Experimentally, Na2Ti3O7 (P21/m) has an optical gap of 3.7 eV (pristine, undoped, UV-vis diffuse reflectance). Na2Ti3O7 (P2_1/m, monoclinic) (structure from r2SCAN relaxation) was studied in r²SCAN0, where its calculated electronic band gap equals 5.89 eV. Within PBEsol, LaOs2 (P63/mmc) is found to have an Os spin moment of 0.00 μB. In experiments on TiCoSn (F-43m), the saturation moment per atom is 0.119 μB (C1_b half-Heusler). Within PBE0, TiCoSn (F-43m, cubic) is found to have a magnetic moment of 0.33 μ_B/atom. In experiments on Na2SO4 (Fddd), a = 5.86 Å (oF56, on the paper's own axes). thenardite (Na2SO4) (Fddd, orthorhombic) was studied in PBE0, where its lattice parameter a equals 5.886 Å, its unit-cell parameter b equals 9.858 Å and its unit-cell parameter c equals 12.318 Å. Na2MnGe2Se6 (I4/mcm, tetragonal) was studied in MS2, where its Mn spin moment equals 4.26 μB. Within revPBE, half-Heusler TiCoSb (F-43m, cubic) is found to have a calculated electronic band gap of 1.05 eV. Experimentally, HoAu2 (I4/mmm) has a = 3.677, c = 8.94 Å (MoSi2 type). HoAu2 (I4/mmm) was studied in r²SCAN+D4, where its lattice parameter a equals 3.686 Å and its unit-cell parameter c equals 8.933 Å. Experiment gives Bi (R-3m) a volume of 34.99 Å³/atom (4 K, diffraction). Within revPBE, rhombohedral Bi is found to have an atomic volume of 38.4 Å³ per atom. orthorhombic LaInO3 was studied in BLYP, where its calculated electronic band gap equals 2.53 eV. Experimentally, LuAu2 (I4/mmm) has a = 3.623, c = 8.875 Å (MoSi2 type). Within SCAN, LuAu2 (I4/mmm, tetragonal) is found to have a lattice parameter a of 3.623 Å and a unit-cell parameter c of 8.814 Å. Within r²SCAN0, Fe4O5 (Cmcm, orthorhombic) is found to have a formation enthalpy of -1.89 eV/atom. Within vdW-DF-cx, Pb2NbO2(SeO3)2Cl (P2_1, monoclinic) is found to have a formation enthalpy of -1.50 eV/atom. Rb2CuCl4 (Cmce, orthorhombic) was studied in MS2, where its K_0 equals 17 GPa. Experimentally, Bi2Se3 (R-3m) has a = 4.138, c = 28.64 Å. Within BEEF-vdW, rhombohedral Bi2Se3 (R-3m) is found to have a lattice parameter a of 4.226 Å and a unit-cell parameter c of 31.327 Å. A15 V3Ga (Pm-3n, cubic) was studied in r²SCAN0, where its atomic volume equals 14.9 Å³ per atom. In the lab, Fe2As (P4/nmm) shows a volume of 13.10 Å³/atom (diffraction). Fe2As (P4/nmm) was studied in PBE0, where its atomic volume equals 14.3 Å³ per atom.